First-principles data

Formula	Space group	System	Functional	Remark	Result	experimental value
ordered Ga0.6Al0.4P	Imm2	-	rSCAN	-	hole conductivity effective mass (directional harmonic mean) 0.282 m0	-
Lu2MgO4	I4/mmm	under an applied pressure of 4.5 GPa	GGA-PBE	doubtful	lowest zone-center optical phonon frequency (negative if imaginary) -167.7 cm⁻¹	-
trigonal IrTe2	-	-	PBE+D3(BJ)	-	V/N 24 Å^3/atom	IrTe2 (C2): volume = 23.77 Å³/atom (100 K, diffraction)
In3AsSb2	Imm2	+2.25% isotropic strain within the (001) plane	HSE	doubtful: the step to a band edge, which was taken from another method's bands, may not hold here	calculated band gap 0.0 eV	-
HfWZrC3	P3m1	-	GGA-PBE	-	electronic DOS in a window of about ±0.2 eV centered on the Fermi energy 0.253 states/eV per atom	-
Ta2C3	Pnma	-	GGA-PBEsol	-	V/N 11 Å^3/atom	-
elpasolite YLiCs2Cl6	-	-	GLLB-SC	-	CBM effective mass 1.17 m0	-
W2MoReS8	P3m1	+4.5% shear strain between [1-100] and [0001]	r2SCAN+rVV10	-	electronic DOS in a window of about ±0.4 eV centered on the Fermi energy 0.277 states/eV per atom	-
Ga2AlAs2Sb	I-4m2	+0.5% biaxial strain in the (001) plane	PET-MAD-S 1.6 (machine-learned potential)	without LO-TO splitting	highest phonon wavenumber at q = 0 (without LO–TO splitting) 358 cm⁻¹	-
2H-AlCuO2	P63/mmc	under an applied pressure of 4 GPa	GGA-PBEsol	-	unit cell dimension a 2.824 Å; length of lattice vector c 11.24 Å; ρ 5.238 g cm⁻³; average nearest-neighbor distance 1.858 Å; minimum first-shell coordination distance d_min of Al 1.895 Å; longest Al–X distance (X = first-shell neighbor) 1.895 Å	AlCuO2 (delafossite, 2H, P63/mmc) at ambient pressure: a = 2.863, c = 11.314 Å; AlCuO2 (rhombohedral, R-3m) at ambient pressure: density = 5.104 g/cm³ (X-ray)
ScY2AlO6	P-6m2	-	GGA-PBEsol	-	E_form -3.5 eV atom⁻¹	-
Zr2GeSiO8	I-4	(001) plane strained biaxially by -3%, remaining dimensions unchanged	CHGNet 0.3.0 (machine-learned potential)	-	elastic strain energy 32.62 meV atom⁻¹; average in-plane stress (σ_xx + σ_yy)/2 (tensile > 0) -17.85 GPa	-
Fe3InO6	R3	-	GGA-PBEsol	-	E_form -1.4 eV atom⁻¹	-
BiOI	-	nanosheet	PBE0@PBE	-	calculated direct gap E_g,dir 3.688 eV	-
Hf2CAs	R-3m	-	PET-OMAD-S (machine-learned potential)	-	isotropic shear modulus μ (Hill approximation) 100.3 GPa; polycrystalline Young's modulus (Hill) 251.3 GPa; stiffness matrix element C11 291.8 GPa; stiffness matrix element C12 94.04 GPa; stiffness matrix element C13 116.2 GPa; stiffness matrix element C33 289.6 GPa	-
SnZn2GeO6	R3	+0.75% isotropic strain within the (0001) plane	HSE06@PBE	-	calculated direct gap E_g,dir 2.843 eV	-
HfFe2	Fd-3m	spins alternating (001) planes	GGA-PBE	-	magnetic moment 0.0 μB per atom	HfFe2 (Fd-3m): net moment = 1.12 μB/atom (at 4.2 K)
1T-SnSe2	-	under an applied pressure of 8 GPa	DFT-LDA	-	V/N 21 Å^3/atom	SnSe2 (P-3m1) at ambient pressure: volume = 25.73 Å³/atom (diffraction)
Nb2TaAsO10	P-4	-	PET-OMat-S+D3(BJ) (machine-learned potential)	-	lowest zone-center optical phonon frequency (negative if imaginary) 67.64 cm⁻¹	-
Sn2LaKO6	P4/mmm	-	GGA-PBEsol	-	isotropic shear modulus μ (Hill approximation) 87.93 GPa; polycrystalline Young's modulus (Hill) 222.3 GPa; VRH Poisson's ratio 0.264; longitudinal sound velocity v_l (polycrystalline) 6.572 km s⁻¹; speed of sound (shear waves, polycrystal) 3.720 km s⁻¹	-
Cd2AsBr	-	nanosheet, in-plane uniaxial ε = +1.6%, ⊥ shortest lattice translation	GGA-PBE	-	electron work function 4.5 eV	-
ordered KCl0.5Br0.5	R-3m	+2.25% isotropic strain within the (0001) plane	DFT-LDA	-	V/N 31 Å^3/atom	-
MgZnO2	R-3m	+1% uniaxial strain along [11-20], other dimensions held	GGA-PBEsol	-	elastic strain energy 0.777 meV atom⁻¹; uniaxial stress (tension positive) 2.992 GPa	-
TiO2	P3221	-	GGA-PBEsol	-	CBM effective mass 1.15 m0	TiO2 (anatase, I41/amd): electron mass = 1 m_e (approximate)